Simulation summary

With DFT (PBE), we obtain for ZrTiSiGe in Pmm2 (+3% uniaxial strain along [100]) a calculated band gap of 0.00 eV.

With r2SCAN meta-GGA, we obtain for CoNi$_2$Ag$_3$ in Cm, No. 8 a calculated band gap of 0.00 eV.

In the lab, WS2 (P63/mmc) shows a band gap of 1.4 eV (bulk, indirect). With optB88-vdW, we obtain for tungstenite (WS$_2$) in P6$_3$/mmc, No. 194 a calculated band gap of 1.00 eV.

In experiments on unstrained Cu2ZnSnSe4 (kesterite, I-4), the band gap is 1.0 eV (approximate value). With DFT (PBEsol), we obtain for kesterite-type Cu$_2$ZnSnSe$_4$ (-1.2% (001) biaxial strain) a calculated band gap of 0.00 eV.

Calculations on CoTiF$_6$ in Fm$\bar{3}$m, No. 225 with SCAN (remark: not the ground state; doubtful: the cell's symmetry or starting geometry may have kept it from a lower structure) yield a calculated band gap of 0.00 eV.

With rev-vdW-DF2, we obtain for ZrReS$_4$ in P$\bar{6}$m2, No. 187 (at 2 gigapascals) a calculated band gap of 0.00 eV.

Calculations on TaMoSe2Te2 in P-6m2 (+2.4% uniaxial strain along [1-100], other dimensions held) with rev-vdW-DF2 yield a calculated band gap of 0.00 eV.

Calculations on Pt$_5$PdGe$_2$Si in Pm, No. 6 with DFT-LDA yield a calculated band gap of 0.00 eV.

Calculations on HfZrO$_4$ in Pc, No. 7 (-2.4% (001) biaxial strain, out-of-plane dimension fixed) with HSE06@PBE yield a calculated band gap of 6.16 eV.

Experiment gives BN (P-6m2) an optical gap of 6.04 eV (deep-UV cryogenic micro-photoluminescence of the exciton). Calculations on BN in P$\bar{6}$m2, No. 187 with HSE06@PBE yield a calculated band gap of 5.63 eV.

With HSE06@PBE, we obtain for tetragonal SrZrO3 in I4/mcm (+1.6% uniaxial strain along [001], other dimensions held) a calculated band gap of 5.45 eV.

Experiment gives ZnS (P63mc) a band gap of 3.91 eV (2H, 2 K, gap at Gamma). With HSE03, we obtain for 2H-ZnS a calculated band gap of 3.31 eV.

Calculations on TiWVC2 in R3m (+3.6% biaxial strain in the (0001) plane) with DFT (PBEsol) yield a calculated band gap of 0.00 eV.

With PBE+U, we obtain for CrMoO6 in P4mm a calculated band gap of 0.00 eV.

In experiments on Zn0.6Mg0.4O (alloy, wurtzite, P63mc), the optical gap is 4.35 eV (film, 298 K, direct-gap plot, excitonic edge, barrier layer, optical transmittance). With DFT-LDA, we obtain for Mg$_2$Zn$_3$O$_5$ in I$\bar{4}$m2, No. 119 a calculated band gap of 1.29 eV.

With PBE0@PBE, we obtain for a sheet of WSe2 a calculated band gap of 2.85 eV.

With HSE06@PBE, we obtain for Al$_2$PAs in P$\bar{4}$m2, No. 115 (ordered, space group P$\bar{4}$m2, 67% unlike pairs) a calculated band gap of 1.93 eV.

Calculations on YLuAl2O6 in No. 164 with HSE06@PBE yield a calculated band gap of 5.42 eV.

As measured, GaPO4 (P3121) has a band gap of 7.1 eV. With HSEsol, we obtain for α-GaPO$_4$ in P3$_1$21, No. 152 a calculated band gap of 6.76 eV.

Calculations on SiSn in P6$_3$mc, No. 186 with HSE06@PBE yield a calculated band gap of 0.71 eV.

Calculations on PrPd2Sb2 in I4/mmm with PBE+U yield a calculated band gap of 0.00 eV.

As measured, LaSb (NaCl type, Fm-3m) at ambient pressure has a band gap of 0 eV (a metal, no gap). With DFT (PBE), we obtain for NaCl-type LaSb (at 0.5 gigapascals) a calculated band gap of 0.00 eV.

With DFT (PBEsol), we obtain for TaVO$_5$ in Cm, No. 8 a calculated band gap of 1.62 eV.

Experiment gives SrHfO3 (cubic perovskite, Pm-3m) a band gap of 6.1 eV. Calculations on tetragonal SrHfO$_3$ in I4/mcm, No. 140 with PBE0@PBE yield a calculated band gap of 6.67 eV.